Task: estimate the r²SCAN result for a rhombohedral AlGeS(0001) slab (space group R-3m).
Answer: surface energy 0.0 J m⁻²

Q: What does r²SCAN give for CrB-type YGe (space group Cmcm)?
A: The magnetization M is 0.0 μ_B/atom.

Task: estimate the r²SCAN result for rhombohedral BiTlS2 (space group R-3m).
Answer: ΔH_f -0.5 eV per atom

Q: What does the study of adsorption in HSE06+D4 (starting from r2SCAN's structures) give for a monoclinic Cr2NiO7(001) slab (space group P21)?
A: The adsorption energy E_ads of H2O calculated using HSE06 with the D4 dispersion correction is -1.00 eV.

Q: What does r²SCAN give for cubic InCo4Nb (space group F-43m) (elements: metals)?
A: The lowest formation energy of an A_B + B_A antisite defect pair is 0.10 eV.

Q: What does r²SCAN give for orthorhombic Be4Ni5Si2 (space group Immm)?
A: The K_0 is 187 GPa.

Q: What does HSE give for tetragonal GaIn4SbAs4 (space group I-4)?
A: The atomic volume is 28 Å³/atom.

Q: What does r2SCAN+rVV10 give for tetragonal CuAgBaGeS4 (space group I-4)?
A: The ΔH_f is -0.9 eV per atom.

Q: What does HSE give for rhombohedral ZnNdAsO (space group R-3m) (remark: 4f levels left out)?
A: The calculated min. direct gap is 1.37 eV and the calculated band gap including spin-orbit coupling is 1.13 eV.
As measured, ZnNdAsO (P4/nmm) has a band gap of 1.9 eV (optical).

Q: What does an estimate of Ce³⁺'s light (PBEsol ΔSCF and a learned potential's force constants, scaled to measurement) give for tetragonal GdLiCl4 (space group I41/a)?
A: The estimated Ce³⁺ 5d→4f emission energy is 3.54 eV.

Q: What does r²SCAN give for trigonal Ga2Zr9C6 (space group P-31m)?
A: The calculated band gap is 0.0 eV.

Q: What does r2SCAN+rVV10 give for monoclinic Ga3KCl8 (space group P2/c)?
A: The atomic volume is 27 Å³/atom.